We ran hybrid DFT (HSE06) on BeHMgP [P3m1, #156] and found that its cell volume per atom is 12 Å^3/atom.
We ran PET-OMat-S (machine-learned potential) on AlMgPd2 [Fm-3m, #225] and found that its cell volume per atom is 15 Å^3/atom.
We ran PET-MAD-S 1.6 (machine-learned potential) on hexagonal O3Y2 [P-3m1, #164] and found that its cell volume per atom is 14 Å^3/atom. Measurements on O3Y2 (Ia-3) find a volume of 14.87 Å³/atom (diffraction).
When Zr2PbO2 [I4/mmm] is calculated with TM, the cell volume per atom is 16 Å^3/atom.
We ran DFT-PBEsol on CoRh2Zn [P4/mmm, #123] and found that its cell volume per atom is 13 Å^3/atom.
When LiTe2V [P63/mmc, #194] (ε_biax = +1% in the (0001) plane) is calculated with PET-OMAD-S (machine-learned potential), the cell volume per atom is 21 Å^3/atom.
We ran PET-OMAD-S (machine-learned potential) on AlB2 [P6/mmm, #191] and found that its cell volume per atom is 8 Å^3/atom.
We ran DFT (r2SCAN) on Ba2PdSe [R-3m, #166] and found that its cell volume per atom is 36 Å^3/atom.
We ran r2SCAN+rVV10 on CaY2SnO6 [R3] and found that its cell volume per atom is 14 Å^3/atom.
We ran r2SCAN+D3(BJ) on HI2Nd [P63/mmc, #194] and found that its cell volume per atom is 28 Å^3/atom.
We ran DFT (LDA) on As2LaMgNi2 [P-3m1, #164] and found that its cell volume per atom is 16 Å^3/atom.
When HfN2O4Y2Zr [C2, #5] is calculated with DFT (r2SCAN), the cell volume per atom is 13 Å^3/atom.
When NbRh [Pm-3m, #221] is calculated with DFT (r2SCAN), the cell volume per atom is 16 Å^3/atom. When NbRh (P4/mmm) is measured, the volume is 15.38 Å³/atom (diffraction).
When Al5Co4InNi2 [I4/mmm, #139] is calculated with DFT (r2SCAN), the cell volume per atom is 12 Å^3/atom.
When Cd3Hg2S4Te [Imm2, #44] (ε_biax = -1.5% in the (100) plane) is calculated with PET-MAD-S 1.6 (machine-learned potential), the cell volume per atom is 27 Å^3/atom.
When Al3As2Ga2Sb3 [R3m, #160] (under an applied pressure of 1.5 GPa) is calculated with hybrid DFT (HSE06), the cell volume per atom is 26 Å^3/atom.